[PET-OMAD-S (machine-learned potential)] cubic tin nitride (I-43d): volume = 14.7 Å³ per atom
[PBEsol+SOC] germanium-I: volume = 22.8 Å³ per atom [expt.: volume = 22.64 Å³/atom (298 K, diffraction)]
[PBE] orthorhombic DyCr5Fe2Cu5 (Imm2): volume = 13.2 Å³ per atom
[PBEsol] orthorhombic W2MoO9 (Cmmm), +3.38% shear, axes [001] and [100]: calculated smallest direct gap = 0.962 eV
[BLYP] HfTiO4 (P-4m2): calculated smallest direct gap = 2.354 eV
[PBE] rhombohedral MoRu (R-3m): volume = 14.8 Å³ per atom
[PBE] orthorhombic CuAs2 (Pnnm): lattice constant a = 4.744 Å, lattice constant b = 6.049 Å, lattice constant c = 3.858 Å, density = 6.402 g/cm³, mean distance to the nearest neighbour = 2.470 Å [expt.: CuAs2 (paxite, P21/c): density = 5.97 g/cm³ (calculated from X-ray cell)]
[PBE+D3(BJ)] Mg5Sn2O7 (C2/m), on the lattice of Mg5Zn2O7: calculated band gap = 0.30 eV
[r2SCAN] ZrHfSiGe (Pmmm): density of states within about 0.2 eV of the Fermi level = 0.350 states/eV per atom, mean Fermi velocity = 4.944 10⁵ m/s
[EAM (force field)] trigonal MoCoNi (P3m1): elastic constant C11 = 182.0 GPa, elastic constant C12 = 90.59 GPa, elastic constant C13 = 72.36 GPa, elastic constant C33 = 240.4 GPa, elastic constant C44 = 29.77 GPa
[LDA] rock-salt yttrium monosulfide (Fm-3m): elastic constant C44 = 25.19 GPa, Poisson's ratio (Hill average) = 0.302, longitudinal speed of sound in a polycrystal = 5.995 km/s, transverse speed of sound in a polycrystal = 3.191 km/s, elastic Debye temperature = 393.0 K [expt.: C44 = 30 GPa, Poisson's ratio = 0.284 (NaCl type, polycrystal), longitudinal speed of sound = 5.794 km/s (single crystal, isotropic average of ultrasonic single-crystal elastic constants), transverse speed of sound = 3181 m/s (NaCl type, polycrystal), Debye temperature = 387 K (NaCl structure, from elastic constants)]
[SevenNet-0 (machine-learned potential)] trigonal TiMo3CN3 (P3m1), biaxial ε∥ = -0.75%, (11-20) plane: volume = 10.2 Å³ per atom
[rev-vdW-DF2] Sn5O6 (P21/c): volume = 17.9 Å³ per atom
[GLLB-SC] monoclinic InAl2N3 (Cm): calculated band gap = 2.88 eV
[MS2] BaPbTi2O6 (Amm2): calculated band gap = 2.54 eV
[LDA] rhombohedral InAlNSb (R3m): bulk modulus = 76 GPa